- Mn$_2$As (P$\bar{6}$2m, #189): DFT (PBE) volume 13.5 Å³ per atom [measured: Mn2As (P4/nmm): volume = 14.86 Å³/atom (diffraction)]
- ordered ZnSe$_{0.5}$Te$_{0.5}$ (R3m, #160), under biaxial strain of +1.2% in the (0001) plane: DFT (PBEsol) energy relative to the unstrained cell 1.815 meV/atom
- PtCu$_3$ (P2/m, #10): DFT (PBE) lattice constant a 2.656 Å, lattice constant b 4.260 Å, lattice constant c 4.685 Å, density 12.16 g/cm³, mean distance to the nearest neighbour 2.523 Å, β of the conventional cell 96.18 °
- InScAl$_2$O$_6$ (P2$_1$/c, #14): HSE06 hybrid DFT theoretical band gap 3.47 eV
- CoNiO$_4$, freestanding sheet, ε$_{xx}$ = +2%, other strain components zero, x ∥ shortest lattice vector: WC work function 7.77 eV
- CuTe2Cl, sheet: DFT (PBEsol) (remark: without LO-TO splitting) highest zone-center phonon frequency 245 cm⁻¹
- BaSrTa$_2$O$_6$ (Amm2, #38), keeping the BaSrRu$_2$O$_6$ lattice: DFT (PBE) density of states within about 0.2 eV of the Fermi level 0.272 states/eV per atom
- GaAs (Fm$\bar{3}$m, #225), keeping the InAs lattice: PET-OMAD-S (machine-learned potential) (remark: without LO-TO splitting) highest zone-center phonon frequency 30 cm⁻¹ [measured: unstrained GaAs (F-43m): highest zone-centre phonon = 268.2 cm⁻¹ (far-infrared ellipsometry)]
- Sr$_2$TiNbO$_6$ (P4/mmm, #123): r2SCAN+rVV10 density of states within about 0.2 eV of the Fermi level 0.202 states/eV per atom
- CdSn$_2$ZnO$_4$ (I4mm, #107), keeping the MgSn$_2$ZnO$_4$ lattice: PBE+D3 theoretical band gap 0.93 eV
- CdMgS2 (R3m), +0.5% biaxial strain in the (0001) plane: HSE06@PBE theoretical smallest direct gap 2.751 eV
- Ge$_2$VPS$_5$ (P3m1, #156): DFT-LDA (remark: doubtful: it includes the strain energy of another functional's geometry) formation energy -0.35 eV per atom
- Mn$_2$Te$_3$O$_9$ (P6$_3$/m, #176): PBE+U lattice constant a 8.453 Å, lattice constant c 7.680 Å
- ordered ZrSe$_{0.5}$Te$_{1.5}$ (P3m1, #156): optB88-vdW formation energy -0.92 eV per atom
- AlB6N7 (Fmm2), at 1 GPa: DFT-LDA hole mass (harmonic mean over directions) 1.125 m_e
- MgGeN$_2$ (P3m1, #156): DFT (PBEsol) shear modulus (Hill average) 71.81 GPa, Young's modulus (Hill average) 183.8 GPa, elastic constant C11 251.4 GPa, elastic constant C12 97.95 GPa, elastic constant C13 68.22 GPa
- SrCaPt$_3$O$_8$ (R3m, #160), -1.6% axial strain in the [11$\bar{2}$0] direction: HSE06@PBE (remark: doubtful: the k-points may have missed a band edge, or a crossing of bands) theoretical band gap 2.54 eV
- SnPbTi$_2$O$_6$ (P4mm, #99): DFT (PBE) (remark: without LO-TO splitting) highest zone-center phonon frequency 777 cm⁻¹
- SnCSi$_6$ (P$\bar{4}$2m, #111): DFT (PBE) volume 19.0 Å³ per atom
- MoCu (R$\bar{3}$m, #166): PET-OMat-S (machine-learned potential) volume 14.1 Å³ per atom
- Ti$_2$W (Cmmm, #65): DFT (PBEsol) density of states within about 0.2 eV of the Fermi level 1.596 states/eV per atom
- CoAgAl$_2$ (P4/mmm, #123), +2% axial strain in the [001] direction: rVV10 net magnetic moment 0.13 μB per atom
- In$_5$GaTe$_4$Se$_2$, freestanding sheet, isotropic in-plane strain of +2%: DFT (PBEsol) energy relative to the unstrained cell 4.828 meV/atom, mean in-plane stress, positive in tension 1.181 N/m
- MgZn4S4Se (R3m), +0.75% uniaxial strain along [1-100]: DFT-LDA mean transverse strain -0.231 %
- BaSrZrTiO$_6$ (Pmm2, #25): DFT-LDA mean electron effective mass 0.59 electron masses
- Pd5AlI2, sheet, +0.75% uniaxial strain in its plane, at right angles to a shortest lattice vector: DFT (PBE) density of states within about 0.2 eV of the Fermi level 0.352 states/eV per atom
- tetragonal perovskite PbTiO$_3$, +1.2% axial strain in the [100] direction: HSEsol theoretical band gap 3.13 eV
- HgPbO$_3$ (R32, #155), under biaxial strain of -1% in the (0001) plane: DFT (PBE) energy relative to the unstrained cell 2.063 meV/atom, mean in-plane stress, positive in tension -1.998 GPa
- AlSi2NbO8 (I-4m2): DFT (PBEsol) (remark: doubtful: it includes the strain energy of another functional's geometry) formation energy -2.77 eV per atom
- AlAs (F-43m), on the lattice of AlP: DFT-LDA (remark: without LO-TO splitting) highest zone-center phonon frequency 407 cm⁻¹ [measured: unstrained AlAs (zinc blende, F-43m): highest zone-centre phonon = 363 cm⁻¹ (Raman)]
- In$_2$Ga$_3$Al$_3$N$_8$ (Pm, #6): HSE06 hybrid DFT theoretical smallest direct gap 2.301 eV
- TiSi (Cmmm, #65), +0.5% axial strain in the [001] direction: DFT (PBE) (remark: without LO-TO splitting) highest zone-center phonon frequency 350 cm⁻¹